PdF₄ [Fdd2] / r2SCAN / V/N: 12.5 A^3/atom [experimental value: volume 12.57 Å³/atom (diffraction)]